First-principles data

Experiment gives Cd (P63/mmc) a volume of 21.59 Å³/atom (diffraction). MACE-MPA-0 (machine-learned potential) gives hcp Cd in P63/mmc an average volume per atom of 23 Å^3/atom.
r2SCAN meta-GGA predicts that a H dopant on a C site in Na5C3N6 in #229 (1 in every 6 substituted) (remark: doubtful: it includes the strain energy of another functional's geometry) has a substitutional energy of 7.3 eV.
PBEsol+SOC gives the (0001) surface of rhombohedral Sb in R-3m (14.7 Å film) (remark: doubtful) an electronic density of states near the Fermi level (within about 0.2 eV) of 0.128 states/eV per atom.
SevenNet-l3i5 (machine-learned potential) predicts that the (010) facet of FeB-type YNi (6.2 Å thin film) has an E_surf of 0.9 J/m².
DFT (PBE) predicts that the (010) facet of β-zirconium monosilicide (4.9 Å thin film) (remark: doubtful: it includes the strain energy of another functional's geometry) has an E_surf of 1.8 J/m².
HSE06 hybrid DFT predicts that Cd5HgSeTe5 in P1 has a calculated band gap of 1.2 eV.
PBE0@PBE predicts that a 2D sheet of ordered BiSbSe0.5S0.5Te2 in #8 (layer number N = 1) (remark: doubtful) has an electron affinity χ of 4.3 eV.
DFT (PBE) predicts that Ti substituting for Sc in half-Heusler ScAuSn in F-43m (1 in 8) (remark: doubtful) has a total magnetization of the cell of 0.322 μB and a largest on-site spin moment of 0.189 μB.
DFT (PBE) gives S substituting for C (site 1 of 4) in Hf7ZrC8 in P4/mmm (6.25% S) an electronic density of states near the Fermi level (within about 0.4 eV) of 0.167 states/eV per atom.
MACE-MPA-0 (machine-learned potential) gives ordered K0.5Li0.5NbO3 in #146 an average volume per atom of 13 Å^3/atom.
DFT (PBEsol) gives Pb substituting for Ga in GaAlO3 in R-3 (1 in 8) a total magnetization of the cell of 0.925 μB and a largest on-site spin moment of 0.246 μB.
Experimentally, bulk BN (cubic (zincblende), F-43m) has a band gap of 6.0 eV (indirect). HSE06@PBE predicts that the (110) facet of zinc blende boron nitride (15.3 Å thin film) has a calculated band gap of 4.0 eV.
DFT (PBEsol) predicts that HfPb2Si3N8 in Pm (remark: doubtful: it includes the strain energy of another functional's geometry) has an E_f of -0.5 eV per atom.
DFT-LDA gives Pd3Pt2NiGe3 in #6 (remark: doubtful: it includes the strain energy of another functional's geometry) an E_f of -0.5 eV per atom.
r2SCAN meta-GGA gives the (11-20) facet of ordered Mg0.5Hg0.5Se in #160 (10.7 Å thin film) an electron affinity χ of 4.4 eV.
DFT (PBE) gives ordered YInSc2Al0.5Ga1.5N6 in #5 an average volume per atom of 12 Å^3/atom.